Crystal	Symmetry	System	Functional	Theoretical min. direct gap [eV]	experiment
zinc-blende ZnTe	-	-	GLLB-SC	1.756	band gap = 2.3 eV (300 K)
ZrSi3O8	#5	-	HSE06@PBE	6.970	-
CdI2-type MgBr2	-	+1% equibiaxial strain in (0001), other strain components zero	GW (G0W0@PBE)	6.288	unstrained MgBr2 (P-3m1): band gap = 8.2 eV
Sr3O2Te	#164	-	mBJ	1.816	-
β-HGaO2	-	-	GW (G0W0@PBEsol)	5.499	HGaO2 (Pnma): band gap = 4.9 eV (nanostructure, UV-vis absorption)
ZnGeN2	#14	-	PBE0	3.456	ZnGeN2 (orthorhombic, Pna21): band gap = 3.3 eV
ordered Mg0.5Zn0.5Se	#8	-1.2% [001] uniaxial strain	PBE	1.819	-
Ba2TiSnO6	#123	-	GW (G0W0@PBE)	3.079	-
Ge2SnMgO4	#99	at 1.5 GPa	HSE06@PBE	2.668	-
Bi2Se2Te	-	atomically thin sheet, +0.8% equibiaxial in-plane strain	r²SCAN	1.675	-
rock-salt NaBr	Fm-3m	-	HSE06@PBE	5.310	band gap = 7.5 eV (rock-salt, approximate)
ordered ScIn0.5Ga0.5O3	#8	-	HSE06	5.249	-
Ge5Si	#156	(0001) in-plane biaxial strain of +2%	HSE06	0.423	-
Co2SbAsS2	#4	(001) in-plane biaxial strain of -0.8%	PBE	0.703	-
LuCuAsI	#156	-	PBEsol	1.149	-
YNbO4	#115	-	LDA	2.100	YNbO4 (C2/c): band gap = 4.1 eV